Computed values

1. Na$_{2}$PdH$_{6}$ (Fm$\bar{3}$m), +3% [001] uniaxial strain: PBEsol (remark: without LO-TO splitting) highest Γ-point phonon frequency 1960 cm⁻¹
2. Mg2PbGePAs3 (P1): HSE06 (remark: without LO-TO splitting) highest Γ-point phonon frequency 361 cm⁻¹
3. orthorhombic chromium monoboride, applied [100]–[010] shear of +3.6%: SevenNet-l3i5 (machine-learned potential) (remark: without LO-TO splitting) highest Γ-point phonon frequency 795 cm⁻¹
4. Mg$_{2}$Hg$_{2}$Se$_{3}$Te (P3m1): SevenNet-l3i5+D3(BJ) (machine-learned potential) (remark: without LO-TO splitting) highest Γ-point phonon frequency 292 cm⁻¹
5. BaCaF$_{4}$ (I4$_{1}$/amd), with the lattice vectors of SrCaF$_{4}$: PBEsol (remark: without LO-TO splitting) highest Γ-point phonon frequency 416 cm⁻¹
6. YPbO$_{2}$Cl (I4mm): PBEsol (remark: without LO-TO splitting) highest Γ-point phonon frequency 490 cm⁻¹
7. Ba2Al (I4/mmm): HSE06 (remark: without LO-TO splitting) highest Γ-point phonon frequency 166 cm⁻¹
8. CaYSe$_{2}$ (P4/mmm): r2SCAN (remark: without LO-TO splitting) highest Γ-point phonon frequency 230 cm⁻¹
9. YPtAuAg (I$\bar{4}$m2), ε = +1% along [001], all other strain components zero: PET-OMat-S (machine-learned potential) (remark: without LO-TO splitting) highest Γ-point phonon frequency 179 cm⁻¹
10. AlN (F-43m): AM05 (remark: without LO-TO splitting) highest Γ-point phonon frequency 651 cm⁻¹; vs lab value: AlN (F-43m): highest zone-centre phonon = 646 cm⁻¹ (film, infrared spectroscopic ellipsometry)
11. SrPtO$_{3}$ (Cmcm): r2SCAN (remark: without LO-TO splitting) highest Γ-point phonon frequency 635 cm⁻¹
12. LaPbSbO$_{6}$ (P312), P = 15 GPa: r2SCAN (remark: without LO-TO splitting) highest Γ-point phonon frequency 727 cm⁻¹
13. BaCaSn$_{2}$O$_{6}$ (Imm2): SevenNet-0+D3(BJ) (machine-learned potential) (remark: without LO-TO splitting) highest Γ-point phonon frequency 725 cm⁻¹
14. sodium dititanate (C2/m): r2SCAN (remark: without LO-TO splitting) highest Γ-point phonon frequency 913 cm⁻¹
15. MnCo$_{2}$Pb$_{3}$ (Cmmm): HSEsol (remark: without LO-TO splitting) highest Γ-point phonon frequency 228 cm⁻¹
16. NaSr$_{2}$Nb$_{3}$O$_{10}$ (P4/mmm): SevenNet-l3i5 (machine-learned potential) (remark: without LO-TO splitting) highest Γ-point phonon frequency 905 cm⁻¹